Simulation summary

Zn3Mo2O9 (P21/m) was studied in HSE06, where its calculated least direct gap equals 4.87 eV, its calculated band gap with spin-orbit coupling equals 4.80 eV, its density equals 4.20 g/cm³ and its energy above competing phases equals -2 meV/atom.
Ca4MnO5 (C2/m) was studied in r2SCAN+U, where its calculated least direct gap equals 3.46 eV.
K2Se (potassium selenide) (Pnma) was studied in HSE06, where its calculated least direct gap equals 2.96 eV and its calculated band gap with spin-orbit coupling equals 2.89 eV.
Within HSE06, InSiTe3 (P-31m) is found to have a calculated least direct gap of 1.20 eV.
Within HSE06, YCu3S3 (R-3) is found to have a calculated least direct gap of 2.52 eV and a calculated band gap with spin-orbit coupling of 2.21 eV. Experiment gives YCu3S3 (trigonal, P-3) a band gap of 1.78 eV (conductivity).
Within HSE06, orthorhombic perovskite gadolinium orthogallate is found to have a calculated least direct gap of 5.85 eV.
SnTe8Se7O32 (P1) was studied in r2SCANh, where its calculated least direct gap equals 4.19 eV, its calculated band gap with spin-orbit coupling equals 4.08 eV, its density equals 4.76 g/cm³ and its energy above competing phases equals 31 meV/atom.
Within HSE06, Mg2Al2S5 (P-3m1) is found to have a calculated least direct gap of 3.19 eV.
ordered Cd0.2Zn0.8Se (I-4m2) was studied in HSE06+D3, where its calculated least direct gap equals 2.22 eV, its calculated band gap with spin-orbit coupling equals 2.09 eV, its density equals 5.49 g/cm³ and its energy above competing phases equals 8 meV/atom. When Cd0.2Zn0.8Se (alloy, zincblende, F-43m) is measured, the band gap is 2.37 eV (film, 300 K, spectroscopic ellipsometry).
BiSb3Se6 (P21/m) was studied in HSE06, where its calculated least direct gap equals 1.08 eV.
Within HSE06, Ge3Te2Se (P3m1) is found to have a calculated least direct gap of 0.92 eV and a calculated band gap with spin-orbit coupling of 0.58 eV.
Ba3MgSi2O8 (C2/c) was studied in HSE06, where its calculated least direct gap equals 6.61 eV.